{"compound": "cristobalite-type BPO4", "system": "-1.5% uniaxial strain along [110], other dimensions held", "expt.": "unstrained BPO4 (high-cristobalite type, I-4): refractive index 1.597 (at 589 nm, mean index); unstrained BPO4 (tetragonal I-4): electronic permittivity 2.7 (single crystal, in the basal plane, 300 K, FTIR reflectivity)", "method": "RPBE", "average electronic part of the relative permittivity": 2.595, "directionally averaged long-wavelength refractive index": 1.611}
{"compound": "AlBNAs", "space_group": "Pmm2, orthorhombic", "method": "LDA", "cell volume per atom [Å³ per atom]": 12.0}
{"compound": "Si7Ge", "space_group": "P-43m, cubic", "method": "GW (G₀W₀@PBE)", "computed smallest direct gap [eV]": 0.914}
{"compound": "Sn3S4Se2", "space_group": "P-3m1, trigonal", "method": "LDA", "computed energy gap [eV]": 0.40}
{"compound": "Hf3Zn", "space_group": "Pmm2, orthorhombic", "method": "LDA (VWN)", "mean density of states in a window of roughly ±0.2 eV centred on E_F [states/eV per atom]": 0.893, "mean Fermi velocity ⟨v_F⟩ [10⁵ m/s]": 2.119}
{"compound": "Pb2SeTe", "space_group": "P3m1, trigonal", "method": "PET-MAD-S 1.6 (machine-learned potential)", "cell volume per atom [Å³ per atom]": 40.5}
{"compound": "Ti4TaN5", "space_group": "Immm", "method": "SevenNet-0 (machine-learned potential)", "remark": "without LO-TO splitting", "highest-frequency Γ mode without LO–TO splitting [1/cm]": 545}
{"compound": "VNbO4", "space_group": "Pmma, orthorhombic", "system": "-1.5% uniaxial strain along [010]", "method": "PBE", "net magnetic moment μ [Bohr magnetons per atom]": 0.27}
{"compound": "Ba3Al2Si2", "space_group": "Immm", "system": "-1.5% biaxial strain in the (100) plane", "expt.": "unstrained Ba3Al2Si2 (Immm): volume 29.86 Å³/atom (diffraction)", "method": "r²SCAN", "cell volume per atom [Å³ per atom]": 30.8}
{"compound": "HgZnS2", "space_group": "P6_3mc, hexagonal", "system": "+2.25% uniaxial strain along [1-100]", "method": "PBE+D3(BJ)", "cell volume per atom [Å³ per atom]": 22.4}
{"compound": "Cd5HgS3Te3", "space_group": "P3m1", "system": "+2% biaxial strain in the (11-20) plane, other dimensions held", "method": "MACE-MPA-0 (machine-learned potential)", "strain energy E_s [meV/atom]": 6.605, "average in-plane stress (tensile positive) [GPa]": 1.599}
{"compound": "SrZrO3", "space_group": "Imma, orthorhombic", "method": "PBEsol", "electron effective mass [mₑ]": 0.61}